Calculated properties

PET-OMat-S+D3(BJ) (machine-learned potential) run on HfVO₄ in P2₁ finished: volume = 10.4 Å³ per atom
MACE-MPA-0 (machine-learned potential) run on zinc metasilicate in Cm, neutral Zn-site vacancy (4-fold site), 40-atom cell, from the pure elements (remark: doubtful: the cells may differ in a second way, such as a distortion that only some of them made, so their differences needn't come from the stated change) finished: formation energy = 2.84 eV
PBE run on A15 Nb3Pt in Pm-3n finished: longitudinal speed of sound in a polycrystal = 5.311 km/s, transverse speed of sound in a polycrystal = 2.732 km/s, elastic Debye temperature = 351.4 K
PBEsol run on Ru₃IrNi₂Al₆ in P4mm, Zn-for-Ni substitution (site 2 of 2), 1 in 4 finished: substitution energy = 1.18 eV
PBEsol run on ordered Ge₀.₆₂₅Si₀.₃₇₅ in P3m1, Sn-for-Si substitution (site 1 of 6), 1 in 18 finished: lattice constant a = 3.958 Å, lattice constant c = 25.99 Å, mean distance from the doped site to its 4 nearest neighbours = 2.568 Å, change in volume per atom = 1.216 %
r2SCAN run on ordered Hf₀.₇₅Zr₀.₂₅O₂ in P1 (remark: doubtful) finished: hole mass (harmonic mean over directions) = 2.529 m_e
LDA run on ScInGa₂O₆ in P3̄m1, Zn-for-Ga substitution, 1 in 6 finished: net spin moment of the cell = 1 μB, largest spin moment on one atom = 0.244 μB
PBE+D2 run on NbV₂MoO₆ in R3 (remark: doubtful) finished: largest spin moment on one atom = 1.306 μB
PBEsol run on Hf3ZrN4 in C2/m, (010) surface, 8.0 Å film finished: density of states within about 0.2 eV of the Fermi level = 0.571 states/eV per atom
PBE+D3(BJ) run on Mo₂ReS₅Se in Cm, 2D sheet, 1 layer finished: cleavage energy = 0.57 J/m²
PET-MAD-S 1.6 (machine-learned potential) run on TaZrCu in I4mm (remark: doubtful: it relaxed to a cell whose proportions differ from the given one's by over 8%) finished: volume = 17.6 Å³ per atom
HSE06@PBE run on In₅GaSe₆ in Cm finished: calculated band gap = 0.90 eV
SevenNet-l3i5 (machine-learned potential) run on TaNbCN(112̄0) surface in R3m, 9.4 Å film finished: surface energy = 2.20 J/m²
mBJ run on 21R-carborundum in R3m finished: calculated widest gap near the Fermi level = 2.799 eV, calculated gap between filled and empty levels = 2.799 eV; vs observed: band gap = 2.86 eV (21R, 4.2 K, indirect, exciton gap (exciton binding energy not added))
PBE run on InCu₃O₂(0001) surface in R3̄m, 9.8 Å film finished: surface energy = 0.10 J/m²
PBE run on CaZn₂Sb₂(112̄0) surface in P3̄m1, 6.6 Å film finished: electron affinity = 3.65 eV
PBEsol+U run on ordered Ba₀.₅Sr₀.₅Cu₂O₂ in I4̄m2 finished: volume = 15.4 Å³ per atom
LDA run on CdZn₂O₃ in Imm2, In-for-Zn substitution, 1 in 10 (remark: doubtful: it includes the strain energy of another functional's geometry) finished: substitution energy = 0.25 eV
PBEsol run on Zr₄Ti₄N₅ in P4̄m2, vanadium-for-Ti substitution (site 1 of 2), 1 in 8 finished: substitution energy = 0.98 eV
PBE+D3(BJ) run on ZrSnSe₄ in P2/m finished: density of states within about 0.2 eV of the Fermi level = 0.238 states/eV per atom
r2SCAN run on AlBP₂ in C2/m finished: density of states within about 0.4 eV of the Fermi level = 0.061 states/eV per atom
r2SCAN run on InAlP2 in P-4m2, (100) surface, 18.0 Å film finished: calculated band gap = 1.38 eV; vs observed: Al0.5In0.5P (alloy, F-43m): smallest direct gap = 2.69 eV (film, 5 K)
WC run on Li₂Ga₂S₃O in Pc (remark: doubtful) finished: hole mass (harmonic mean over directions) = 1.643 m_e
PBEsol run on PbSi₂Ge₃(112̄0) surface in P3m1, 4.1 Å film (remark: doubtful: it includes the strain energy of another functional's geometry) finished: surface energy = 0.76 J/m²